1. Ga2S2Te (I41md), P substituting for Ga, 1 in 12: DD-r2SCANH calculated largest energy gap near the Fermi level 2.786 eV, calculated energy gap between occupied and unoccupied states 2.786 eV
2. NaZnP (P63/mmc, No. 194): DD-RSH-CAM calculated largest energy gap near the Fermi level 2.115 eV, calculated energy gap between occupied and unoccupied states 2.115 eV
3. SrYCuSeTe2 (Cmcm), Br substituting for Te, 1 in 12: PBEsol calculated largest energy gap near the Fermi level 0.489 eV, calculated energy gap between occupied and unoccupied states 0.000 eV
4. CsKSeF6 (P312, No. 149), neutral Li interstitial (Li_i), 27-site supercell: MGGAC calculated largest energy gap near the Fermi level 2.719 eV, calculated energy gap between occupied and unoccupied states 0.017 eV
5. Pb6S4SeTe (Cm, No. 8), neutral antisite Te on the S sublattice (Te_S) (site 2 of 4), 36-site supercell: LDA calculated largest energy gap near the Fermi level 0.596 eV, calculated energy gap between occupied and unoccupied states 0.596 eV
6. In4Ga2P3As3 (Pm), Si substituting for Ga (next to 1 As and 3 P), 1 in 4: HSE06 calculated largest energy gap near the Fermi level 0.470 eV, calculated energy gap between occupied and unoccupied states 0.000 eV
7. FeB4O7 (Cmcm): HSE06 (remark: doubtful) calculated largest energy gap near the Fermi level 3.861 eV
8. γ-Ni2SiO4, substitutional B impurity at the Ni site (B_Ni), substituted fraction x = 1/8: vdW-DF calculated largest energy gap near the Fermi level 0.378 eV, calculated energy gap between occupied and unoccupied states 0.000 eV
9. Na2AgTlCl6 (R3): DD-r2SCANH (remark: doubtful) calculated largest energy gap near the Fermi level 2.920 eV
10. beta-BiTaO4, substitutional S impurity at the O site (S_O) (site 3 of 8), substituted fraction x = 1/16: N12-SX calculated largest energy gap near the Fermi level 3.772 eV, calculated energy gap between occupied and unoccupied states 3.772 eV [measured: undoped BiTaO4 (P-1): band gap = 2.77 eV (powder, UV-visible diffuse reflectance)]
11. Rb3OI (P63/mmc, No. 194), neutral O monovacancy (V_O), 30-site supercell: LDA (remark: doubtful) calculated largest energy gap near the Fermi level 0.568 eV, calculated energy gap between occupied and unoccupied states 0.000 eV
12. Tl2ZrBr6 (R-3), Cd substituting for Tl, 1 in 8: HSE06 calculated largest energy gap near the Fermi level 2.260 eV, calculated energy gap between occupied and unoccupied states 0.865 eV, total spin magnetic moment of the cell 1 μ_B, largest single-site spin moment (m_max) 0.401 μ_B
13. Cu2CdGeSSe3 (P1, No. 1): evGW0@r2SCAN calculated largest energy gap near the Fermi level 0.425 eV, calculated energy gap between occupied and unoccupied states 0.425 eV
14. Pb3Bi2S6 (P-1), neutral S vacancy (site 7 of 7), 44-atom cell: r²SCAN calculated largest energy gap near the Fermi level 0.505 eV, calculated energy gap between occupied and unoccupied states 0.505 eV
15. CsLiCd3O4 (Cm, No. 8), neutral Cd monovacancy (V_Cd) (site 1 of 3), 27-site supercell: AM05 calculated largest energy gap near the Fermi level 1.192 eV, calculated energy gap between occupied and unoccupied states 0.000 eV
16. CaWO4 (C2/c, No. 15): GW (G₀W₀@r2SCAN) calculated largest energy gap near the Fermi level 6.314 eV, calculated energy gap between occupied and unoccupied states 6.314 eV
17. stannite Cu2CdSiTe4, substitutional W impurity at the Cu site (W_Cu), 10% W-doped: HSE06 (remark: doubtful) calculated largest energy gap near the Fermi level 0.415 eV, calculated energy gap between occupied and unoccupied states 0.000 eV
18. BaAlBO3F2 (P-62c, No. 190), substitutional As impurity at the O site (As_O), substituted fraction x = 1/18: RS-DDH (remark: doubtful) calculated largest energy gap near the Fermi level 4.022 eV [measured: undoped BaAlBO3F2 (P-62c): optical gap = 7.52 eV (UV absorption edge)]
19. Al7P5As2 (R3m), Ge substituting for As (site 1 of 2), 1 in 8: r²SCAN (remark: doubtful: the moment doesn't fit the electron count, so bands are partly filled on this k-mesh) calculated largest energy gap near the Fermi level 0.871 eV, calculated energy gap between occupied and unoccupied states 0.000 eV
20. Ca2BiSbO6 (R3): r2SCAN0 calculated largest energy gap near the Fermi level 4.662 eV, calculated energy gap between occupied and unoccupied states 4.662 eV
21. SrWO4 (C2/c, No. 15), substitutional Sn impurity at the W site (Sn_W), substituted fraction x = 1/4: GW (G₀W₀@r2SCAN) calculated largest energy gap near the Fermi level 3.868 eV, calculated energy gap between occupied and unoccupied states 1.957 eV
22. Rb4In2S5 (P-1, No. 2): HSE06 calculated largest energy gap near the Fermi level 3.147 eV, calculated energy gap between occupied and unoccupied states 3.147 eV
23. CdGeP2 chalcopyrite: r²SCAN calculated largest energy gap near the Fermi level 1.237 eV, calculated energy gap between occupied and unoccupied states 1.237 eV [measured: band gap = 1.72 eV]
24. InGa5P3As3 (Pmm2), Si substituting for As (site 1 of 2), 1 in 6: BEEF-vdW calculated largest energy gap near the Fermi level 0.343 eV, calculated energy gap between occupied and unoccupied states 0.000 eV